compound, space group, case, functional, remark, result, measured
ScFe4As2, P42/mnm, -, HSE06 hybrid DFT, doubtful: it includes the strain energy of another functional's geometry, heat of formation -0.26 eV atom⁻¹, -
SrMg2Zn9, C2/m, -, r2SCAN+rVV10, -, density of states within about 0.4 eV of the Fermi energy 0.276 states/eV per atom, -
ordered Pt2AgSe0.5S2.5, Cm, -, TPSS, doubtful: it includes the strain energy of another functional's geometry, "energy of mixing ΔE_mix (reference states: Pt2AgSe3 and Pt2AgS3, both in space group P-3m1) 3.008 meV/atom", -
WMn4Al, F-43m, "Mo substituting for Mn, 1 in 16", DFT (PBEsol), -, substitution energy E_sub 0.90 eV, -
Ti2Se, C2/m, "(100) slab, d_slab = 13.7 Å", r2SCAN meta-GGA, -, surface formation energy 1.01 J/m2, -
CoNiGe2, Pmn21, "(010) slab, d_slab = 10.6 Å", r2SCAN meta-GGA, -, mean NN distance 2.331 Å; distance between the top and bottom atomic planes of the slab 9.662 Å; minimum nearest-neighbour distance 2.317 Å, -
MgZn2N2, P-3m1, "(10-11) slab, d_slab = 7.7 Å", HSEsol, -, computed electronic band gap 1.45 eV, -
CuPtSb, Cmce, "(001) slab, d_slab = 9.7 Å", DFT (PBEsol), -, density of states within about 0.2 eV of the Fermi energy 0.491 states/eV per atom, -
CdZn2O3, Cc, "(010) slab, d_slab = 15.1 Å", DFT (PBEsol), -, VBM depth below vacuum 5.67 eV, -
FeCo3, P-3m1, "(10-10) slab, d_slab = 6.4 Å", HSE06 hybrid DFT, -, E_vac − EF 4.53 eV, -
Na2TiTeO6, R3, "V_Ti^{0}, 40 atoms/cell", HSE06 hybrid DFT, -, computed largest spacing between adjacent energy levels near the Fermi level 1.471 eV; computed occupied-unoccupied gap 0.382 eV; net μ_spin per cell 4 μ_B; largest on-site spin moment 0.672 μ_B, -
β-NaFeO2-type MgSiN2, -, "Re_Mg, doped with 25% rhenium", r2SCAN+D3(BJ)-ATM, -, computed largest spacing between adjacent energy levels near the Fermi level 1.748 eV; computed occupied-unoccupied gap 0.331 eV, "undoped MgSiN2 (wurtzite-type superstructure, orthorhombic, Pna21): band gap 5.6 eV (powder, X-ray absorption and emission spectroscopy)"
ordered InTe0.25Se0.375S0.375, Pm, "V_S^{0} (site 2 of 3), pure-element reservoirs, 32-atom supercell", r2SCAN+D4, doubtful: it includes the strain energy of another functional's geometry, energy of formation 2.93 eV, -
Hf2SSe3, P2/m, "sheet, 1 layer", HISS+SOC, -, computed electronic band gap 1.52 eV, "bulk Hf2SSe3 (alloy, P-3m1): band gap 1.35 eV (300 K, optical absorption edge)"
NbMo3S3Se5, Cm, "Bi_Se (site 3 of 5), site fraction 1/10", rev-vdW-DF2, doubtful: it includes the strain energy of another functional's geometry, substitution energy E_sub 2.18 eV, -
Li3TbBi2, P-3m1, -, DFT (PBEsol), -, computed electronic band gap 0.00 eV, -
Sc3CoAl3Sn2, P31m, "V_Al^{0}, 27 atoms/cell", r2SCAN meta-GGA, -, density of states within about 0.4 eV of the Fermi energy 0.384 states/eV per atom, -
Hf2TiO6, P42/mnm, "(001) slab, d_slab = 18.7 Å", DFT (PBEsol), -, VBM depth below vacuum 4.90 eV, -
SrIr2As2, I4/mmm, "(100) slab, d_slab = 4.0 Å", r2SCAN meta-GGA, -, surface formation energy 0.95 J/m2, -
BaAg2Te2, Pnma, "(010) slab, d_slab = 6.9 Å", HISS, -, computed lowest direct bandgap 1.754 eV, -
UO3, P212121, "(100) surface, 7.8 Å film", N12, -, computed lowest direct bandgap 1.755 eV, bulk UO3 (P21): band gap 2.17 eV (experimental value quoted from Idriss)
PbSnSSe, R-3m, "(10-10) slab, d_slab = 3.6 Å", rMS-RPBEl, -, CBM depth below vacuum 3.65 eV, -
BiSbSeTe2, -, "Sn_Sb in a sheet, site fraction 1/7", DFT-LDA, -, net μ_spin per cell 0.978 μ_B; largest on-site spin moment 0.136 μ_B, -
Li2AgAsS4, I-42m, "(100) slab, d_slab = 5.5 Å", DFT (PBEsol), -, surface formation energy 0.45 J/m2, -